r²SCAN0 gives LiSrAlF6 (F-43m) a volume per atom of 11.8 Å³ per atom.

DFT-r2SCAN predicts that TaOsAs (Pnma) has a volume per atom of 15.4 Å³ per atom.

DFT-PBE predicts that VCoAs (Pnma) has a volume per atom of 12.9 Å³ per atom.

r²SCANh gives Lu2S2ICl (P2/c) a volume per atom of 32.8 Å³ per atom.

r²SCAN+U gives KCoO2 (P21) a volume per atom of 15.3 Å³ per atom. When KCoO2 (P4/nmm) is measured, the volume is 14.36 Å³/atom (diffraction).

DFT-HSE06 predicts that zinc-blende BeSe (F-43m) has a volume per atom of 17.1 Å³ per atom.

r²SCAN+rVV10 predicts that YBi3Se3S3 (C2/m) has a volume per atom of 27.8 Å³ per atom.

DFT-r2SCAN gives BaLuO2Cl (Cmcm) a volume per atom of 19.8 Å³ per atom.

DFT-r2SCAN predicts that La2PtSi2 (C2/m) has a volume per atom of 23.7 Å³ per atom.

r²SCAN+rVV10 gives Ni2PdO6 (P-31m) a volume per atom of 10.2 Å³ per atom.

DFT-r2SCAN gives Ba2AmZrO6 (P4/mmm) a volume per atom of 15.9 Å³ per atom.

DFT-r2SCAN predicts that SrAs (P-62m) has a volume per atom of 31.0 Å³ per atom.

DFT-r2SCAN gives Ba2SnP4 (I-42d) a volume per atom of 29.3 Å³ per atom.

r²SCAN+rVV10 predicts that ordered K0.5Na0.5Br (R-3m) has a volume per atom of 30.1 Å³ per atom.

DFT-r2SCAN predicts that Mn2Ni2SbAs (P-4m2) has a volume per atom of 15.9 Å³ per atom.

DFT-PBE gives Cs2LiBS3 (Pc) a volume per atom of 37.5 Å³ per atom.